Calculated properties

Task: estimate the r²SCAN result for ZnAl2SiN4 (space group I-4).
Answer: magnetization M 0.00 μB per atom

Task: estimate the the Bethe-Salpeter equation (on r2SCAN's bands) result for Ca2NiTiO5 (space group P21/m).
Answer: S_1 exciton binding energy (BSE) 0.814 eV, energy of the first non-dark singlet exciton relative to the lowest singlet 814 meV and exciton singlet–triplet splitting 697.6 meV

Q: What does HSE give for Bi2Ti2O7 (space group P21)?
A: The calculated energy band gap is 3.91 eV.
Experiment gives Bi2Ti2O7 (Fd-3m) a band gap of 3.0 eV.

Task: estimate the r²SCAN result for Cs2AuPO4 (space group Cc).
Answer: formation energy -1.93 eV/atom

Task: estimate the AMSET without the carriers' screening of phonons (r2SCAN's bands fitted to HSE06's, with spin-orbit coupling) result for Sr3SnI2 (space group C2/c).
Answer: μ_e (AMSET, 900 K) 18 cm2/V·s, maximum n-type power factor at 900 K (AMSET) 15.5 μW/(cm K²), Seebeck coefficient calculated with AMSET at 900 K and an electron concentration of 10¹⁹ cm⁻³ -411 μV/K, maximum figure of merit zT under electron doping at 900 K using an assumed lattice thermal conductivity 0.86, μ_e (AMSET, 900 K, second-best axis) 18 cm2/V·s and Fröhlich scattering rate for electrons in the pristine material at 900 K 227.3 per ps

Task: estimate the r²SCAN result for LiYAlVN4 (space group I-4).
Answer: calculated energy band gap 2.59 eV

Task: estimate the r2SCAN+rVV10 result for Ca(IO3)2 (space group P21).
Answer: magnetization M 0.00 μB per atom

Task: estimate the r²SCAN result for the (0001) surface of 2H-NbSe2 (space group P63/mmc).
Answer: surface formation energy 0.04 J m-2

Task: estimate the r²SCAN result for a (0 0 1) slab of Si26BC24N (space group Pm).
Answer: surface formation energy 2.49 J m-2

Task: estimate the r²SCAN result for a (1 0 0) slab of Pt3Cu2In3 (space group Cmcm).
Answer: WF 4.57 eV

Task: estimate the r2SCAN+U result for NiScO3 (space group R3).
Answer: magnetization M 0.20 μB per atom

Task: estimate the r2SCAN+rVV10 result for Tl3Ta2O6 (space group P63/mcm).
Answer: photon-energy span of the optically clear window above the lowest-lying plasmon mode 0.00 eV, photon-energy span of the hyperbolic band 1.45 eV, C* 4, L* 72, color coordinate a* 0.00 and CIELAB b* 4

Task: estimate the HSEsol result for SnTe (space group P213).
Answer: formation energy -0.24 eV/atom
Experiment gives SnTe (NaCl structure (B1), Fm-3m) a formation enthalpy of -61.2 kJ/mol (298 K).

Q: What does r2SCAN+U give for the (100) surface of Ag3Cu5O4 (space group C2/m)?
A: The surface formation energy is 0.55 J m-2.

Q: What does a fit to the RPA's screening (on r2SCAN's bands) give for BeGaAsTe (space group R3m)?
A: The range-separation parameter of the model dielectric function is 1.21 Å⁻¹.

Task: estimate the r²SCAN result for Fe3N (space group I41/amd).
Answer: V/N 11.4 Å³ per atom
In the lab, Fe3N (P6322) shows a volume of 10.58 Å³/atom (diffraction).

Task: estimate the r2SCAN+rVV10 result for Li4RuH6 (space group R-3c).
Answer: bulk modulus 35 GPa

Q: What does r²SCAN give for CeHf3Zr4O16 (space group I-4m2)?
A: The bulk modulus is 191 GPa.

Task: estimate the r2SCANh result for ScTaO4 (space group I41/a).
Answer: V/N 11.8 Å³ per atom

Q: What does r²SCAN give for Be2PN3 (space group Pnma)?
A: The magnetization M is 0.00 μB per atom.

Task: estimate the r²SCAN result for the (001) surface of Tb4Ga2O9 (space group P21/c).
Answer: surface formation energy 1.34 J m-2

Task: estimate the r²SCAN result for a (1 1 0) slab of CaMnSb3 (space group Pbcm).
Answer: surface formation energy 0.53 J m-2

Q: What does r²SCAN give for a (1 1 1) slab of K3As4OBr2Cl4F7 (space group P1)?
A: The surface formation energy is 0.08 J m-2.

Q: What does r2SCAN+rVV10 give for Nb2O3F3 (space group P-3m1)?
A: The ρ is 3.57 g/cm³, the energy relative to competing phases is 40 meV/atom, the atomization energy per atom is 6.20 eV/atom and the D(E_F) is 0.24 per eV per atom.